Calculations on Hf2SnN MAX phase (P63/mmc) with DFT-r2SCAN yield a density of 12.24 g/cm³, a mean distance to the nearest neighbour of 2.448 Å, a lattice constant a of 3.252 Å, a lattice constant c of 14.51 Å and a mean distance from the Sn site to its 6 nearest neighbours of 3.030 Å. When it is measured, a = 3.31, c = 14.3 Å (MAX phase).

Calculations on orthorhombic Co4 Ge4 Hf1 Zr1 (Cmmm, orthorhombic) with DFT-r2SCAN yield a density of 9.266 g/cm³, a mean distance to the nearest neighbour of 2.414 Å, a lattice constant a of 5.353 Å, a lattice constant b of 9.957 Å, a lattice constant c of 5.353 Å and a mean distance from Zr to its 16 nearest neighbours of 3.033 Å.

With DFT-r2SCAN, we obtain for NaCl-type MgSe ((001)-plane biaxial strain: -2%) a density of 4.325 g/cm³, a mean distance to the nearest neighbour of 2.677 Å, a shortest distance from Mg to its first shell of neighbours of 2.677 Å, a longest distance from Mg to its first shell of neighbours of 2.766 Å and a strain normal to the (001) plane of 1.245 %. Experiment gives unstrained MgSe (rock salt, Fm-3m) a density of 4.2 g/cm³.

Calculations on tetragonal O4 V1 Y1 (P4/nbm, tetragonal) with DFT-PBEsol yield a density of 4.910 g/cm³, a mean distance to the nearest neighbour of 1.834 Å, a lattice constant a of 5.405 Å, a lattice constant c of 4.719 Å and a mean distance from the Y site to its 6 nearest neighbours of 2.351 Å. In experiments on O4 V1 Y1 (I41/amd), the density is 4.23 g/cm³ (single crystal, 300 K).

With DFT-r2SCAN, we obtain for dolomite-type BaB2TiO6 (R-3) a density of 4.178 g/cm³, a mean distance to the nearest neighbour of 1.570 Å, a lattice constant a of 5.039 Å and a mean distance from the Ti site to its 6 nearest neighbours of 1.951 Å. In the lab, it shows a = 5.021, c = 16.384 Å (diffraction).

Calculations on monoclinic ordered In0.25Ga0.75Sb (Cm, monoclinic) with DFT-r2SCAN yield a density of 5.542 g/cm³, a mean distance to the nearest neighbour of 2.672 Å, a lattice constant a of 14.63 Å, a lattice constant b of 4.407 Å, a lattice constant c of 7.652 Å and a β of the conventional cell of 99.94 °.

Calculations on tetragonal Be1 S2 Zn1 (P-4m2, tetragonal) with DFT-r2SCAN yield a density of 3.402 g/cm³, a mean distance to the nearest neighbour of 2.185 Å, a mean distance from Zn to its 4 nearest neighbours of 2.307 Å and a mean distance from Be to its 4 nearest neighbours of 2.144 Å.

Calculations on K2WO2F4 (C2/m) with DFT-r2SCAN yield a density of 4.522 g/cm³, a mean distance to the nearest neighbour of 2.083 Å, a lattice constant a of 10.25 Å, a lattice constant b of 5.672 Å, a lattice constant c of 4.676 Å and a β of the conventional cell of 91.27 °.

Calculations on KRbI2O6 (Pm) with DFT-r2SCAN yield a density of 4.318 g/cm³, a mean distance to the nearest neighbour of 2.059 Å, a lattice constant a of 4.487 Å, a lattice constant b of 6.335 Å, a lattice constant c of 6.418 Å and a β of the conventional cell of 90.82 °.

With DFT-PBEsol, we obtain for cubic Co3 Ga1 (Fm-3m, cubic) (remark: doubtful) a density of 9.273 g/cm³, a mean distance to the nearest neighbour of 2.429 Å, a lattice constant a of 5.610 Å and a mean distance from the Co site to its 8 nearest neighbours of 2.429 Å.

Calculations on tetragonal Ag1 Ba2 N1 Zn1 (P4/mmm, tetragonal) with DFT-r2SCAN yield a density of 5.901 g/cm³, a mean distance to the nearest neighbour of 2.631 Å, a lattice constant a of 5.788 Å, a lattice constant c of 3.881 Å and a mean distance from the Zn site to its 2 nearest neighbours of 1.940 Å.

With DFT-PBEsol, we obtain for monoclinic I2 K1 (C2/m, monoclinic) a density of 3.503 g/cm³, a mean distance to the nearest neighbour of 3.186 Å, a lattice constant a of 6.972 Å, a lattice constant b of 6.785 Å, a lattice constant c of 11.76 Å and a β of the conventional cell of 93.55 °.